Calculated properties

| Crystal | Symmetry | System | measured | Method | Remark | Result |
|---|---|---|---|---|---|---|
| FeSeTe (100) | Pmn2_1, No. 31 | 9.4 Å film | - | DFT-PBE | doubtful | WF 4.86 eV |
| HfZrCN | R3m | Na substituting for Hf, 1 in 7 | - | DFT-PBE | - | cell length a 3.281 Å; lattice constant c 16.05 Å; average distance from the dopant site to its 6 nearest neighbors 2.421 Å; ΔV/V (per-atom volumes) 0.557 % |
| AgAl | P-6m2 | (11-20) surface, 5.9 Å film | - | DFT-PBE | - | WF 4.07 eV |
| CaClF (11-20) | P6_3/mmc, No. 194 | 9.8 Å film | - | HSE06@PBE | - | ionization potential 7.58 eV |
| D03 triiron aluminide (110) | - | 4.1 Å film | - | DFT (LDA) | - | N(E) within ~0.2 eV of EF 0.923 states/eV per atom; spin polarization near EF -16.00 %; largest on-site spin moment 2.308 μB |
| Ge5Sn (010) | Imm2, No. 44 | 18.5 Å film, hydrogen-capped | - | PET-OMAD-S (machine-learned potential) | - | surface energy γ relative to the bulk crystal and gas-phase H2 0.328 J/m^2 |
| CNNb2 | C2/m, No. 12 | - | - | r²SCAN+rVV10 | - | N(E) within ~0.4 eV of EF 0.354 states/eV per atom |
| InGaZnO4 (IGZO) | R3m, No. 160 | Al dopant on a Zn site (Al_{Zn}), 1 in 7 | - | SevenNet-0 (machine-learned potential) | - | substitution energy E_sub -3.30 eV |
| Hf2S6Zr | C2/m, No. 12 | two-dimensional (2D) nanosheet, 1 layer | - | DFT (LDA) | - | CBM depth below vacuum 5.57 eV |
| Al6CuPt2 | P-3m1, No. 164 | neutral Pt-on-Al antisite (Pt_{Al}) (next to 6 Al, 3 Cu and 1 Pt), 36-atom cell | - | DFT (r2SCAN) | - | N(E) within ~0.4 eV of EF 0.343 states/eV per atom |
| ordered Ge0.5Si0.5O2 (110) | I4_1md, No. 109 | 8.6 Å film | - | DFT-PBE | doubtful: it includes the strain energy of another functional's geometry | E_surf 0.81 J/m^2 |
| filled skutterudite LaP12Ru4 | - | Ir dopant on a Ru site (Ir_{Ru}), 1 in 8 | - | SCAN | - | N(E) within ~0.4 eV of EF 0.176 states/eV per atom |
| Al5IrRh4 | P4/m, No. 83 | Hg dopant on an Al site (Hg_{Al}) (next to 8 Rh), 1 in 15 | - | PET-MAD-S 1.6 (machine-learned potential) | - | substitution energy E_sub 2.91 eV |
| C3Ta2Ti (001) | Immm, No. 71 | 9.3 Å film | - | DFT (LDA) | doubtful: it includes the strain energy of another functional's geometry | E_surf 4.21 J/m^2 |
| GaAl2As3 | I-4m2 | (100) surface, 10.1 Å film | - | DFT-PBE | - | ionization potential 5.18 eV |
| NiSi2Zr (100) | Pmn2_1, No. 31 | 3.9 Å film | - | DFT (LDA) | - | WF 4.35 eV |
| MoS4Zr | P-6m2, No. 187 | neutral missing S atom (v_{S}) (next to 3 Mo), 54-atom cell | - | r²SCAN+D3(BJ) | - | average outward displacement of the defect's nearest neighbors 0.025 Å; maximum displacement of a host atom from its unrelaxed position 0.229 Å |
| ordered Zr0.25Ti0.75O2 | Immm, No. 71 | - | - | TPSS | - | average volume per atom 11.2 A^3/atom |
| Si2N2O (disilicon dinitride oxide) | Cmc2_1, No. 36 | (010) facet, 5.5 Å film | - | DFT-PBEsol | - | ionization potential 6.41 eV |
| GaF3 (gallium trifluoride) | R-3c, No. 167 | - | formation enthalpy = -1160 kJ/mol (298 K, thermochemical tables) | PW91 | - | ΔHf -2.62 eV per atom |
| AlCuGa | - | (110)-oriented slab, about 8 Å thick, with In for the outermost Al | - | DFT (LDA) | - | N(E) within ~0.2 eV of EF 0.435 states/eV per atom |
| HfNi3 (0001) | R-3m, No. 166 | 19.0 Å film | - | DFT-PBEsol | - | E_surf 2.41 J/m^2 |
| Rb2PbCl6 | Fm-3m | neutral H interstitial, 36-atom cell, from the pure elements | - | PET-OMat-S (machine-learned potential) | doubtful: the cell's symmetry or starting geometry may have kept it from a lower structure | formation energy E_f 2.17 eV |
| Pt2S2Se4Sn | C2, No. 5 | - | - | rev-vdW-DF2 | - | average volume per atom 23.0 A^3/atom |
| AlGa2InP4 | R3m, No. 160 | - | - | DFT (r2SCAN) | - | calculated largest energy gap near the Fermi level 1.347 eV; calculated HOMO-LUMO energy gap ΔEHL 1.347 eV |
| PtSe8Sn3 | C2/m, No. 12 | two-dimensional (2D) nanosheet, 2 layers | - | PBE0@PBE | - | ionization potential 6.70 eV |
| Te5Se | P2 | (100) surface, 11.6 Å film | - | HSE06@PBE | - | CBM depth below vacuum 4.58 eV |
| chalcopyrite silver aluminium telluride | - | - | band gap = 2.27 eV (300 K, room-temperature measurement quoted from Tell et al.) | PBE0 | - | calculated largest energy gap near the Fermi level 2.782 eV; calculated HOMO-LUMO energy gap ΔEHL 2.782 eV |
| tetragonal tungsten disilicide (001) | - | 7.9 Å film | WSi2 (I4/mmm): work function = 4.62 eV | DFT-PBEsol | - | WF 4.59 eV |
| AlN (aluminum nitride) | F-43m, No. 216 | Si dopant on a N site (Si_{N}), 1 in 27 | undoped AlN (zincblende, F-43m): band gap = 5.34 eV | PBE0 | doubtful | calculated largest energy gap near the Fermi level 1.771 eV |
| As5In7P2 | R3m, No. 160 | - | - | GFN1-xTB (tight binding) | - | C44 13.16 GPa; VRH Poisson's ratio 0.374; Vickers hardness (empirical model) 2.358 GPa |
| NaBi | P4/mmm | (101) surface, 14.1 Å film | - | DFT-PBE | - | N(E) within ~0.2 eV of EF 0.388 states/eV per atom |